Calculations on Sc3Rh4Zn [R-3m] with phonons alone in r2SCAN, at 300 K yield an electron λ_mfp(300 K) of 26.9 nm and an intrinsic (phonon-limited) resistivity ρ at 300 K of 6.70 micro-ohm cm. Calculations on orthorhombic Sc4SiS2 [Cmcm] with r2SCAN yield a ⟨ε2^inter⟩ (λ = 800–2500 nm) of 25.5, an average 700–1350 nm optical absorption per particle volume for a small spherical nanoparticle in water of 9.3 μm² per μm³ and an average 400–700 nm optical absorption per particle volume for a small spherical nanoparticle in water of 18.7 μm² per μm³. Calculations on SrMg2O3 [Cmc21] with HSE06 yield a total magnetic moment per atom of 0.00 Bohr magnetons per atom. With r2SCAN, we obtain for A15 Mo3Ge a ρph(300 K) along the best-conducting direction (r2SCAN, SOC-corrected where applicable) of 15.12 micro-ohm cm. Calculations on orthorhombic YAlGe(130) surface [Cmcm] with r2SCAN yield an E_vac − EF of 3.95 eV. Calculations on Cu2HgSiS4 [Pmn21] (temperature: 600, bands: hse06, doping: 19) with Boltzmann transport at a constant relaxation time (r2SCAN's bands fitted to HSE06's, with spin-orbit coupling) yield a CRTA Seebeck coefficient α at nh = 10¹⁹ cm⁻³ and T = 600 K of 476 μV K⁻¹, a hole inertial (conductivity) effective mass at 600 K for p = 10¹⁹ cm⁻³ of 1.29 m0, a Nv*K* (p-type, 10¹⁹ cm⁻³, 600 K) of 2.0, a maximum p-type power factor at 600 K (τ = 10 fs) of 30.4 μW/(cm K²), a maximum p-type power factor along the best axis at 600 K (τ = 10 fs) of 45.2 μW/(cm K²) and a p-type power factor anisotropy at 600 K (best-axis peak over worst-axis value at the same doping) of 3.0. Calculations on the (33-1) surface of Zn3Se2S [Cc] with r2SCAN+rVV10 yield a surface energy per unit area of 0.60 J m-2. With r2SCAN's bands fitted to HSE06's (with spin-orbit coupling), we obtain for K2AgSb [Cmcm] a band-gap energy of the bands employed, from HSE06 with spin-orbit coupling (SOC) of 1.67 eV. With r2SCAN+rVV10, we obtain for hexagonal TaNb2B6 [P6/mmm] a formation energy per atom of -0.75 eV per atom. Calculations on hexagonal AuGaO2 [P6_3/mmc] with r2SCAN yield a formation energy per atom of -1.33 eV per atom. Calculations on the (10-3) surface of Ca2FeIrO6 [P21/c] with r2SCAN yield a surface energy per unit area of 1.40 J m-2. Calculations on orthorhombic Pr3In2Sn3(221) surface [Cmcm] with r2SCAN yield a surface energy per unit area of 0.88 J m-2. With r2SCAN, we obtain for hexagonal Hf6NiAl2(10-10) surface [P-62m] (ISPIN = 1) an E_vac − EF of 4.10 eV. With r2SCANh, we obtain for triclinic Gd3CuO6 [P-1] a formation energy per atom of -2.96 eV per atom. With r2SCANh, we obtain for Tb3GaO6 [Cmc21] (remark: 4f moments left out) a total magnetic moment per atom of 0.00 Bohr magnetons per atom. With r2SCAN, we obtain for hexagonal MoIr3 [P6_3/mmc] a V/N of 14.4 Å3/atom. When it is measured, the volume is 14.29 Å³/atom (diffraction). With Boltzmann equation in r2SCAN, we obtain for monoclinic NiVO4 [C2/m] a ratio of coherence conductivity κc to total lattice thermal conductivity κL at 300 K (BTE with the r2SCAN functional) of 6.30 % and a mean relative phonon linewidth at 300 K (r2SCAN) of 2.7 %. Calculations on rhombohedral ZnGaAsS [R3m] with r2SCAN with the gap of HSE06, with independent particles yield a film k at 365 nm of 0.44 and a film refractive index at 365 nm of 3.56. With r2SCAN, we obtain for monoclinic Na2ZrSe3 [C2/m] a total magnetic moment per atom of 0.00 Bohr magnetons per atom. Calculations on monoclinic Na2Bi4O7(10-1) surface [C2/c] with r2SCAN yield a surface energy per unit area of 0.30 J m-2. With r2SCAN, we obtain for Nd2Co5B4 [Fmmm] a formation energy per atom of -0.38 eV per atom. With r2SCAN+rVV10, we obtain for orthorhombic ZnCrO4(112) surface [Cmcm] (ISPIN = 1) a surface energy per unit area of 0.63 J m-2. With r2SCAN, we obtain for Fe3CoGa [Cm] a V/N of 11.9 Å3/atom. With PBEsol, we obtain for tetragonal HgCd2 [I4/mmm] a V/N of 21.7 Å3/atom. Calculations on orthorhombic Sr3In2P4 [Pnnm] (temperature: 600, bands: hse06, carriers: electrons, doping: 19) with AMSET without the carriers' screening of phonons (r2SCAN's bands fitted to HSE06's, with spin-orbit coupling) yield an n-type Seebeck coefficient S (10¹⁹ cm⁻³, 600 K, AMSET) of -231 μV K⁻¹, a maximum n-type power factor at 600 K (AMSET) of 9.3 μW/(cm K²), an AMSET-calculated best-axis power factor (PF) at 600 K, maximized over electron concentration of 27.9 μW/(cm K²), an n-type power factor anisotropy at 600 K (AMSET, best-axis peak over worst-axis value at the same doping) of 71.0 and a maximum figure of merit zT under electron doping at 600 K using an assumed lattice thermal conductivity of 0.29. With r2SCAN with the coupling to phonons, we obtain for tetragonal Nb4NiGa [P4/mcc] a γ (r2SCAN, with SOC correction if any) of 19.09 mJ/(mol K²). With r2SCAN, we obtain for orthorhombic HfNb2Mo [Immm] a bulk modulus B0 of 167 GPa. Calculations on Ca2NiPd2 [Cmce] with anisotropic Eliashberg theory in r2SCAN yield an anisotropic Eliashberg Tc (r2SCAN) of 0.0 K. With the bands' velocities (r2SCAN, with PBEsol's spin-orbit correction), we obtain for hexagonal Rh2Sn3 [P6_3/mmc] a r²SCAN intraband plasma frequency with spin-orbit coupling correction, if any of 5.22 eV. Calculations on orthorhombic Sr3Al2As4 [Pnma] with HSEsol yield a theoretical energy gap of 1.90 eV. With r2SCAN, we obtain for monoclinic Mg2Zr4O [C2/m] a total magnetic moment per atom of 0.00 Bohr magnetons per atom. Calculations on orthorhombic Zn2GaO2N [Cmc2_1] (temperature: 300) with Boltzmann equation in r2SCAN yield an orientation-averaged phonon thermal conductivity at 300 K from r²SCAN Boltzmann transport calculations of 36.27 W/m·K, a κ_lat along the lowest-conductivity axis (T = 300 K, BTE, r²SCAN) of 26.45 W/m·K, a ratio of maximum to minimum directional lattice thermal conductivity at 300 K from the Boltzmann transport equation with the r2SCAN functional of 1.58 and a mean relative phonon linewidth at 300 K (r2SCAN) of 0.8 %.